Computed values

Within HSE06, PdAgO₂ (palladium silver oxide) (#194) is found to have a theoretical band gap of 0.00 eV.
Within HSE06, GaAl₂N₃ (gallium aluminum nitride) (#71) (uniaxial strain ε = -0.8% along [010]) is found to have a theoretical band gap of 4.18 eV. Experimentally, GaAl2N3 (alloy, P63mc) has a band gap of 4.87 eV (film, optical transmittance and reflectance).
Hf₂TiSe₃S₃ (#1) (P = 3 GPa) was studied in r2SCAN+D3(BJ), where its theoretical band gap equals 0.22 eV.
Au₂CdSiSeS₂Te (#8) was studied in PBEsol (remark: doubtful: it relaxed to a cell whose proportions differ from the given one's by over 8%), where its polycrystalline shear modulus in the Voigt-Reuss-Hill approximation equals 14.60 GPa, its VRH-averaged elastic modulus E equals 39.39 GPa, its ω_max(Γ) of the simulation cell equals 453.1 cm-1, its mixing enthalpy with respect to Cm Au₂CdSiS₃Te and Cm Au₂CdSiSe₃Te equals 3.369 meV/atom, its Poisson's ratio (Hill) equals 0.349 and its v_L (polycrystal) equals 2.969 km/s.
Within PBEsol, NaLiSn₂Cl₆ (sodium lithium tin chloride) (#146) is found to have a lattice parameter a of 7.037 angstrom, a lattice parameter c of 18.29 angstrom, a density of 3.049 g/cm3 and an average nearest-neighbor distance of 2.617 angstrom.
Within r²SCAN, the Mo-Ir-Ni-Zn compound MoIrNiZn (#119) is found to have an electronic DOS in a window of about ±0.2 eV centered on the Fermi energy of 0.725 states/eV per atom, a Fermi-surface average of v_F of 2.771 10⁵ m/s, an unscreened plasma energy averaged over polarisation directions of 4.025 eV, an intraband plasma energy for polarisation parallel to the basal plane of 4.466 eV, a bare c-axis plasma frequency ω_p,c of 2.949 eV and a direction-averaged ρλ of 10.87 10⁻¹⁶ Ω m².
Within r²SCAN, NdRh2Pt3 (Cmmm) is found to have a V/N of 17.8 Å3/atom.
Within r²SCAN, Ba₃Sr₃As₂PBr₃ (#8) is found to have an ε_s of 12.3.
Within AM05, the La-Zn-Ga compound La₃Zn₂Ga (#123) ((100) in-plane biaxial strain of +1.5%) is found to have an electronic DOS in a window of about ±0.2 eV centered on the Fermi energy of 1.100 states/eV per atom.
Within mBEEF, rock-salt SrSe (Fm-3m) (-3.6% biaxial strain in the (001) plane, other dimensions held) is found to have a strain energy of 34.57 meV/atom and a direction-averaged in-plane stress σ_ip (positive for tension) of -5.184 GPa.
Ga₂AlP₂As (#156) was studied in PBEsol, where its theoretical lowest direct band-gap energy E_dir equals 1.409 eV.
Within PET-MAD-S 1.6 (machine-learned potential), PbLaS₂F (#129) (remark: doubtful: the cell is unstable against strain in DFT) is found to have a second-order elastic constant C44 of 0.81 GPa and a Poisson's ratio (Hill) of 0.410.
copper tantalum selenide (#215) (same cell size and shape as Cu₃AsSe₄) was studied in evGW@r2SCAN, where its theoretical band gap equals 0.80 eV. In the lab, unstrained Cu3TaSe4 (P-43m) shows an optical gap of 2.35 eV (at an unstated temperature, by optical absorption).
Within r²SCAN, Ba₂AgN (barium silver nitride) (#160) is found to have an effective mass of electrons of 0.28 m0.
Within PBEsol+DMFT, manganese metasilicate (#148) is found to have a maximum PM-phase persistent d-shell moment of 4.845 μB and a largest unscreened (instantaneous) d-shell local moment of 4.860 μB.
ZrAl3-type Pd3In (I4/mmm) was studied in HSE06 (remark: without LO-TO splitting), where its highest Γ-point phonon frequency equals 201 cm-1.
Within PET-MAD-S 1.6 (machine-learned potential), Cd2Zn2Se3Te (C2) is found to have an enthalpy of formation of -0.75 eV/atom.
Within PBEsol, Cs2MgPbTe4 (I-42m) is found to have a K_0 of 16 GPa.
Within PET-OMat-S+D3(BJ) (machine-learned potential), Bi₂OS₂ (#129) ([001]–[100] shear strain: +6.75%) is found to have a strain energy of 4.631 meV/atom and a shear stress of 1.027 GPa.
Within PBEsol, Ni₄BC (#123) is found to have an enthalpy of formation of -0.03 eV/atom.
BaSrGe (barium strontium germanide) (#216) was studied in LDA, where its polycrystalline shear modulus in the Voigt-Reuss-Hill approximation equals 12.30 GPa, its VRH-averaged elastic modulus E equals 32.01 GPa, its second-order elastic constant C11 equals 52.55 GPa, its second-order elastic constant C12 equals 13.91 GPa, its second-order elastic constant C44 equals 9.02 GPa and its Poisson's ratio (Hill) equals 0.301.
Within r²SCAN, LiSeSbS (#6) (same cell size and shape as LiSeAsS) is found to have an electronic DOS in a window of about ±0.2 eV centered on the Fermi energy of 0.034 states/eV per atom.
Within vdW-DF2, the Ta-Nb-Mo-Al compound TaNb₃Mo₃Al (#146) is found to have an electronic DOS in a window of about ±0.2 eV centered on the Fermi energy of 0.698 states/eV per atom.
Within r²SCAN, Hg2Mg3S2Te3 (Imm2) is found to have an enthalpy of formation of -0.85 eV/atom.